DFT results

compound	symmetry	system	experimental value	method	volume [Å³ per atom]
VW2	P-3m1	-	-	LAK	16
calcite (calcium carbonate)	-	at 16 GPa	CaCO3 (R-3c) at ambient pressure: volume 12.14 Å³/atom (diffraction)	DFT (LDA)	10